Calculated properties

In2AlAs2Sb in Cm, #8, (010) facet, 8.6 Å thick layer by HSE12 → CBM depth below vacuum 3.6 eV
Sr2CdO3 in Immm, neutral O vacancy (site 2 of 2), 30-atom cell, from the pure elements by r2SCAN+D4 → E_form 5.0 eV
Li2AgTlCl6 in R3, #146, Ge substituting for Tl, substituted fraction x = 1/4 by PBEsol → energy of substitution 0.0 eV
In4Ga2PAs5 in C2, #5, Sn substituting for In (next to 3 As and 1 P), substituted fraction x = 1/12 by HSE06 (remark: doubtful: it includes the strain energy of another functional's geometry) → energy of substitution 1.1 eV
TiSi2-type RuAl2 by r2SCAN → unit-cell parameter a 4.707 Å, b-axis length 7.980 Å, c-axis length 8.783 Å; vs expt.: a = 8.011, b = 4.716, c = 8.788 Å (orthorhombic TiSi2 type, ceramic, powder XRD, on the paper's own axes)
Ba2CuGa3Al4 in P-4m2, #115, neutral vacant Ba site, vs. pure elements, 30 atoms/cell by HSE06 (remark: doubtful: it includes the strain energy of another functional's geometry) → E_form 3.4 eV
Pb3S2Se in Immm, #71, (100) facet, 10.5 Å thick layer by optPBE-vdW → E_vac − E_VBM 4.6 eV
BaAu2Si in I41/amd, (110) surface, 5.6 Å film by r2SCAN → work function φ 3.7 eV